First-principles data

Cu4NiSi2S7 (space group P1) by DFT (r2SCAN) → electric field gradient Vzz at Ni -6.45 ×10²¹ V/m², asymmetry parameter of the electric field gradient at Ni 0.88, Ni quadrupolar coupling constant CQ (absolute value) 25.3 MHz, highest ν_NQR(Ni) 14.2 MHz
CdZn(SeCN)4 (space group I-4) by DFT (r2SCAN) → electric field gradient Vzz at Cd 1.63 ×10²¹ V/m², asymmetry parameter of the electric field gradient at Cd 0.00, electric field gradient Vzz at Zn 0.19 ×10²¹ V/m², asymmetry parameter of the electric field gradient at Zn 0.00, Zn quadrupolar coupling constant CQ (absolute value) 0.560 MHz, highest ν_NQR(Zn) 0.168 MHz
Y2ZrInN (space group P4/mmm) by DFT (r2SCAN) → electric field gradient Vzz at Y -11.5 ×10²¹ V/m², asymmetry parameter of the electric field gradient at Y 0.33, electric field gradient Vzz at Zr -22.2 ×10²¹ V/m², asymmetry parameter of the electric field gradient at Zr 0.00, Zr quadrupolar coupling constant CQ (absolute value) 94.7 MHz, highest ν_NQR(Zr) 28.4 MHz
C12H14F3NO4SSn (space group P-1) by r²SCAN+rVV10 → electric field gradient Vzz at S -2.56 ×10²¹ V/m², asymmetry parameter of the electric field gradient at S 0.58, S quadrupolar coupling constant CQ (absolute value) 4.30 MHz, highest ν_NQR(S) 2.27 MHz
ZrNbW6 (space group P4/mmm) by DFT (r2SCAN) → electric field gradient Vzz at Zr 0.64 ×10²¹ V/m², asymmetry parameter of the electric field gradient at Zr 0.00, Zr quadrupolar coupling constant CQ (absolute value) 2.74 MHz, highest ν_NQR(Zr) 0.822 MHz, electric field gradient Vzz at Nb -0.69 ×10²¹ V/m², asymmetry parameter of the electric field gradient at Nb 0.00
LaPdAl3 (space group Pnma) by DFT (r2SCAN) → electric field gradient Vzz at La 9.43 ×10²¹ V/m², asymmetry parameter of the electric field gradient at La 0.75, La quadrupolar coupling constant CQ (absolute value) 47.0 MHz, highest ν_NQR(La) 9.47 MHz, electric field gradient Vzz at Pd -1.60 ×10²¹ V/m², asymmetry parameter of the electric field gradient at Pd 0.33
K2Na3TlI6 (space group C2/m) by r²SCAN+rVV10 → electric field gradient Vzz at K -0.52 ×10²¹ V/m², asymmetry parameter of the electric field gradient at K 0.03, K quadrupolar coupling constant CQ (absolute value) 0.760 MHz, highest ν_NQR(K) 0.380 MHz, electric field gradient Vzz at Tl -2.50 ×10²¹ V/m², asymmetry parameter of the electric field gradient at Tl 0.17
C12H12CrO6 (space group R3) by r²SCAN+rVV10 → electric field gradient Vzz at Cr 4.08 ×10²¹ V/m², asymmetry parameter of the electric field gradient at Cr 0.00, Cr quadrupolar coupling constant CQ (absolute value) 14.8 MHz, highest ν_NQR(Cr) 7.40 MHz
Cr2AlB6 (space group P6/mmm) by DFT (r2SCAN) → electric field gradient Vzz at Cr 1.40 ×10²¹ V/m², asymmetry parameter of the electric field gradient at Cr 0.00, Cr quadrupolar coupling constant CQ (absolute value) 5.07 MHz, highest ν_NQR(Cr) 2.53 MHz, electric field gradient Vzz at Al 0.28 ×10²¹ V/m², asymmetry parameter of the electric field gradient at Al 0.00
Cu2FeO4 (space group I41/amd) by r²SCAN+U → electric field gradient Vzz at O -7.68 ×10²¹ V/m², asymmetry parameter of the electric field gradient at O 0.18, O quadrupolar coupling constant CQ (absolute value) 4.76 MHz, highest ν_NQR(O) 1.42 MHz
Zr4GeAs (space group P4/mcc) by DFT (r2SCAN) → electric field gradient Vzz at Zr 1.46 ×10²¹ V/m², asymmetry parameter of the electric field gradient at Zr 0.70, Zr quadrupolar coupling constant CQ (absolute value) 6.22 MHz, highest ν_NQR(Zr) 1.73 MHz, electric field gradient Vzz at Ge 13.2 ×10²¹ V/m², asymmetry parameter of the electric field gradient at Ge 0.00
Rb3La3PaSe8 (space group R-3m) by r²SCAN+rVV10 → electric field gradient Vzz at Rb -3.88 ×10²¹ V/m², asymmetry parameter of the electric field gradient at Rb 0.19, Rb quadrupolar coupling constant CQ (absolute value) 12.5 MHz, highest ν_NQR(Rb) 6.29 MHz, electric field gradient Vzz at La 5.73 ×10²¹ V/m², asymmetry parameter of the electric field gradient at La 0.23
Ag2CrO4 (silver(I) chromate) (space group Pnma) by DFT (r2SCAN) → electric field gradient Vzz at Cr -0.90 ×10²¹ V/m², asymmetry parameter of the electric field gradient at Cr 0.19, Cr quadrupolar coupling constant CQ (absolute value) 3.27 MHz, highest ν_NQR(Cr) 1.65 MHz; vs measured: field gradient asymmetry 0.28 (for Cr, at 295 K, by nuclear magnetic resonance), quadrupole coupling 4.1 MHz (for Cr, for ⁵³Cr, at 295 K, by nuclear magnetic resonance)
YOBr (yttrium oxide bromide) (space group P4/nmm) by r²SCAN+rVV10 → electric field gradient Vzz at Br -7.65 ×10²¹ V/m², asymmetry parameter of the electric field gradient at Br 0.00, Br quadrupolar coupling constant CQ (absolute value) 57.1 MHz, highest ν_NQR(Br) 28.6 MHz
Y2Zn7Al (space group P-4m2) by DFT (r2SCAN) → electric field gradient Vzz at Y 3.93 ×10²¹ V/m², asymmetry parameter of the electric field gradient at Y 0.06, electric field gradient Vzz at Al -1.20 ×10²¹ V/m², asymmetry parameter of the electric field gradient at Al 0.00, Al quadrupolar coupling constant CQ (absolute value) 4.26 MHz, highest ν_NQR(Al) 1.28 MHz
V4Ru5Pd (space group P4/mmm) by DFT (r2SCAN) → electric field gradient Vzz at Pd 1.78 ×10²¹ V/m², asymmetry parameter of the electric field gradient at Pd 0.00, Pd quadrupolar coupling constant CQ (absolute value) 28.4 MHz, highest ν_NQR(Pd) 8.53 MHz